First-principles data

Within MS0, O$_{4}$SnTi (I-4m2) is found to have a formation enthalpy of -2.52 eV per atom.
Within OFR2, layered perovskite O$_{4}$RuSr$_{2}$ is found to have a formation enthalpy of -2.24 eV per atom.
Cd$_{2}$PTi$_{6}$ (P-62m) was studied in WC, where its theoretical electronic band gap equals 0.00 eV.
AlNb$_{3}$Ru$_{6}$Ti$_{2}$ (Immm) was studied in HSE06 hybrid DFT, where its cell volume per atom equals 14.7 A^3/atom.
Within PBEsol+DMFT, Mn$_{3}$P (I-4) is found to have a largest screened d-shell local moment in the paramagnetic phase of 0.735 μ_B, a max. d-shell μ$_{inst}$ of 2.158 μ_B and an effective mass enhancement of 1.802.
Within rVV10, C26H18N4Ni (Cmc21) (at 4.5 GPa) (remark: doubtful: the cell isn't fully relaxed) is found to have a theoretical E$_{g}$^dir of 1.093 eV.
Within MACE-MPA-0 (machine-learned potential), Hf2Nb3CrN6 (P3m1) is found to have a stiffness matrix element C44 of 152.4 GPa, a Voigt-Reuss-Hill Poisson ratio ν$_{VRH}$ of 0.332, a longitudinal acoustic velocity (polycrystalline average) of 6.548 km/s, a polycrystalline shear wave velocity of 3.282 km/s and a Debye temperature from elastic wave velocities of 495.7 K.
Within DFT (PBEsol), OTi$_{6}$ (P-31m) is found to have a formation enthalpy of -0.86 eV per atom.
CGeSn (P-3m1) was studied in rev-vdW-DF2, where its cell volume per atom equals 18.7 A^3/atom.
Within HSE06 hybrid DFT, Ba$_{7}$Li$_{2}$O$_{40}$P$_{12}$Sn$_{2}$ (P-1) is found to have a formation enthalpy of -2.63 eV per atom.
When LuO6RuSr2 (P21/c) is measured, the ordered moment is 2.1 μB (powder, for Ru, neutron diffraction). LuO$_{6}$RuSr$_{2}$ (P4/mmm) was studied in r2SCAN meta-GGA (remark: not the ground state), where its density of states N(E) averaged over approximately E$_{F}$ ± 0.2 eV equals 0.193 states/eV per atom and its largest on-site spin moment equals 1.936 μ_B.
Within MACE-MPA-0 (machine-learned potential), HfO$_{8}$Sn$_{3}$ (P422) is found to have a cell volume per atom of 11.4 A^3/atom.
Within r2SCAN+rVV10, CrS$_{3}$Si (R-3) (remark: not the ground state) is found to have a net magnetization of 0.60 Bohr magnetons per atom.
Cs$_{3}$KO$_{6}$Rb$_{2}$ (Imm2) (-1.2% biaxial strain in the (001) plane) was studied in HSE06 hybrid DFT, where its effective mass of electrons equals 0.66 mₑ.
Within SevenNet-l3i5 (machine-learned potential), Co$_{4}$Nb$_{2}$Pt$_{3}$ (P-3m1) is found to have a wavenumber of the lowest-lying optical phonon at the Brillouin zone centre (negative if imaginary) of 27.54 cm-1.
Within DFT (PBEsol), Mn$_{7}$Pt (P-6m2) is found to have a B$_{0}$ of 310 GPa.
Within TASK, C$_{4}$H$_{8}$N$_{10}$O$_{8}$ (P-1) is found to have a theoretical E$_{g}$^dir of 3.188 eV.
Within MACE-MPA-0 (machine-learned potential), Al$_{4}$Rh$_{3}$Ru (P4/mmm) is found to have a cell volume per atom of 13.5 A^3/atom.
AsC$_{2}$Cl$_{4}$N$_{3}$ (Cmcm) was studied in r2SCAN+D3(BJ), where its calculated density equals 2.347 g/cc, its average nearest-neighbour interatomic distance equals 1.604 Å, its a-axis lattice constant equals 7.141 Å, its cell parameter along the b axis equals 12.95 Å, its cell parameter along the c axis equals 8.653 Å and its ⟨d$_{NN}$⟩ (As site, 2-fold coordination) equals 1.778 Å.
When HfTe5 (Cmcm) is measured, a = 3.974, b = 14.492, c = 13.73 Å (diffraction, on the paper's own axes) and the density is 6.806 g/cm³ (298 K, pycnometry). HfTe$_{5}$ (Cmcm) was studied in r2SCAN+D3(BJ), where its a-axis lattice constant equals 3.992 Å, its cell parameter along the b axis equals 14.73 Å, its cell parameter along the c axis equals 13.66 Å, its calculated density equals 6.752 g/cc, its average nearest-neighbour interatomic distance equals 2.881 Å and its minimum first-shell coordination distance d$_{min}$ of Hf equals 2.942 Å.
CH$_{3}$Cl (P2$_{1}$/c) (at 2 GPa) was studied in HSE06+D3(BJ), where its theoretical electronic band gap equals 7.00 eV.
Within r2SCAN meta-GGA, rutile O$_{2}$V (P4$_{2}$/mnm) (+2.4% uniaxial strain along [110], other dimensions held) is found to have a net magnetization of 0.33 Bohr magnetons per atom.
GaPdS$_{8}$W$_{4}$ (F-43m) was studied in HSE12s, where its cell volume per atom equals 18.0 A^3/atom.
Ca$_{4}$F$_{4}$STe (Cmmm) (+1.2% uniaxial strain along [010]) was studied in B3PW91, where its threshold energy for strong absorption (10 per micrometer) equals 4.402 eV, its optical reflectance for 589 nm light equals 11.79 %, its refractive index at 589 nm equals 2.046, its extinction coefficient at 589 nm equals 0.000, its refractive index at 193 nm equals 2.821 and its extinction coefficient at 193 nm equals 1.449.